{"compound": "rhombohedral titanium diselenide (TiSe2)", "space_group": "#160", "method": "DFT (LDA)", "density of states within about 0.2 eV of the Fermi level [states/eV per atom]": 0.614, "mean Fermi velocity [10⁵ m/s]": 2.166}
{"compound": "orthorhombic ZrPd5", "space_group": "#65", "method": "DFT (r2SCAN)", "density of states within about 0.2 eV of the Fermi level [states/eV per atom]": 0.345}
{"compound": "rhombohedral YPdZn4", "space_group": "#160", "method": "DFT (r2SCAN)", "density of states within about 0.2 eV of the Fermi level [states/eV per atom]": 0.493}
{"compound": "YNi2Ga", "space_group": "R-3m", "method": "DFT (r2SCAN)", "density of states within about 0.2 eV of the Fermi level [states/eV per atom]": 0.584, "mean Fermi velocity [10⁵ m/s]": 5.109, "Drude plasma energy (mean over directions) [eV]": 5.761, "Drude plasma energy (in the basal plane) [eV]": 6.367, "Drude plasma energy (along c) [eV]": 4.301, "resistivity times mean free path, ρλ (mean over directions) [10⁻¹⁶ Ω m²]": 8.946}
{"compound": "L12 Pt3In", "space_group": "#221", "method": "DFT (PBEsol)", "density of states within about 0.2 eV of the Fermi level [states/eV per atom]": 0.755, "mean Fermi velocity [10⁵ m/s]": 3.940}
{"compound": "orthorhombic ordered Sn0.25Si0.75", "space_group": "#63", "system": "-3% (001) biaxial strain, out-of-plane dimension fixed", "method": "SG4", "density of states within about 0.2 eV of the Fermi level [states/eV per atom]": 0.218, "energy relative to the unstrained cell [meV/atom]": 26.46, "mean in-plane stress, positive in tension [GPa]": -6.525}
{"compound": "orthorhombic Ti2Hf2CN3", "space_group": "#44", "system": "cell parameters taken from Ti2Nb2CN3", "method": "DFT (r2SCAN)", "density of states within about 0.2 eV of the Fermi level [states/eV per atom]": 0.301}
{"compound": "tetragonal CaLa2Zn3", "space_group": "#123", "method": "DFT (r2SCAN)", "density of states within about 0.2 eV of the Fermi level [states/eV per atom]": 0.775, "Drude plasma energy (mean over directions) [eV]": 3.501, "Drude plasma energy (in the basal plane) [eV]": 3.559, "Drude plasma energy (along c) [eV]": 3.383, "resistivity times mean free path, ρλ (mean over directions) [10⁻¹⁶ Ω m²]": 18.66, "resistivity times mean free path, ρλ (in the basal plane) [10⁻¹⁶ Ω m²]": 17.67}
{"compound": "Ca2Mg3Pd2", "space_group": "C2/m", "system": "-1% biaxial strain in the (001) plane", "method": "r2SCAN+rVV10", "density of states within about 0.2 eV of the Fermi level [states/eV per atom]": 0.470, "energy relative to the unstrained cell [meV/atom]": 0.937, "mean in-plane stress, positive in tension [GPa]": -0.723}
{"compound": "fluorite-type cobalt disilicide", "space_group": "#225", "system": "+6.75% [110]/[001] shear strain", "method": "r2SCAN+rVV10", "density of states within about 0.2 eV of the Fermi level [states/eV per atom]": 0.333, "mean Fermi velocity [10⁵ m/s]": 7.481, "energy relative to the unstrained cell [meV/atom]": 18.08, "shear stress [GPa]": 6.757}
{"compound": "monoclinic SnZrS2Te2", "space_group": "#8", "method": "rVV10", "density of states within about 0.2 eV of the Fermi level [states/eV per atom]": 0.357, "shear modulus (Hill average) [GPa]": 10.22, "Young's modulus (Hill average) [GPa]": 27.33, "Poisson's ratio (Hill average)": 0.338}
{"compound": "hexagonal trinickel silicide (Ni3Si)", "space_group": "#194", "method": "DFT (r2SCAN)", "density of states within about 0.2 eV of the Fermi level [states/eV per atom]": 0.583}
{"compound": "orthorhombic CuSn3O4", "space_group": "#25", "method": "r2SCAN+rVV10", "density of states within about 0.2 eV of the Fermi level [states/eV per atom]": 0.214}
{"compound": "monoclinic RhCuTe4", "space_group": "#10", "system": "+1.6% uniaxial deformation along [100]", "method": "r2SCAN+D3(BJ)", "density of states within about 0.2 eV of the Fermi level [states/eV per atom]": 0.330}
{"compound": "tetragonal PtCu", "space_group": "#129", "method": "DFT (r2SCAN)", "density of states within about 0.2 eV of the Fermi level [states/eV per atom]": 0.712, "mean Fermi velocity [10⁵ m/s]": 4.818, "Drude plasma energy (mean over directions) [eV]": 6.937, "Drude plasma energy (in the basal plane) [eV]": 7.573, "Drude plasma energy (along c) [eV]": 5.447, "resistivity times mean free path, ρλ (mean over directions) [10⁻¹⁶ Ω m²]": 7.549}
{"compound": "Au2Cu2In", "space_group": "C2/m", "method": "DFT (r2SCAN)", "density of states within about 0.2 eV of the Fermi level [states/eV per atom]": 0.280, "resistivity times mean free path, ρλ (mean over directions) [10⁻¹⁶ Ω m²]": 9.042}
{"compound": "hexagonal Zr3In", "space_group": "#194", "method": "hybrid DFT (HSE06)", "density of states within about 0.2 eV of the Fermi level [states/eV per atom]": 0.591, "shear modulus (Hill average) [GPa]": 49.41, "Young's modulus (Hill average) [GPa]": 127.6, "elastic constant C11 [GPa]": 162.4, "elastic constant C12 [GPa]": 79.01, "elastic constant C13 [GPa]": 58.22}
{"compound": "IrAgCu6", "space_group": "P4/mmm", "method": "DFT (PBEsol)", "density of states within about 0.2 eV of the Fermi level [states/eV per atom]": 0.519, "shear modulus (Hill average) [GPa]": 57.92, "Young's modulus (Hill average) [GPa]": 156.9, "elastic constant C11 [GPa]": 216.9, "elastic constant C12 [GPa]": 159.5, "elastic constant C13 [GPa]": 160.3}
{"compound": "trigonal YZrPd2Sb2", "space_group": "#164", "method": "DFT (r2SCAN)", "density of states within about 0.2 eV of the Fermi level [states/eV per atom]": 0.531}
{"compound": "orthorhombic LuCoZn", "space_group": "#74", "system": "cell parameters taken from ScCoZn", "method": "DFT (PBEsol)", "density of states within about 0.2 eV of the Fermi level [states/eV per atom]": 0.588}
{"compound": "WCoCu", "space_group": "Imm2", "system": "on the lattice of WCoPt", "method": "HISS", "density of states within about 0.2 eV of the Fermi level [states/eV per atom]": 0.449, "mean Fermi velocity [10⁵ m/s]": 4.995}
{"compound": "orthorhombic CuPS", "space_group": "#31", "method": "HSEsol", "density of states within about 0.2 eV of the Fermi level [states/eV per atom]": 0.228}
{"compound": "tetragonal Mg2LaZn2", "space_group": "#139", "system": "ε_biax = -3% in the (110) plane", "method": "TM", "density of states within about 0.2 eV of the Fermi level [states/eV per atom]": 0.855, "mean in-plane stress, positive in tension [GPa]": -3.350}
{"compound": "AlB2-type chromium diboride", "system": "ε_biax = +1.5% in the (11-20) plane", "method": "r2SCAN+SOC", "density of states within about 0.2 eV of the Fermi level [states/eV per atom]": 0.383, "largest spin moment on one atom [μB]": 2.235, "largest orbital moment on one atom, in size [μB]": 0.011, "expt.": "unstrained CrB2 (hexagonal C32 (AlB2-type), P6/mmm): ordered moment = 0.5 μB (single crystal, for Cr, neutron scattering)"}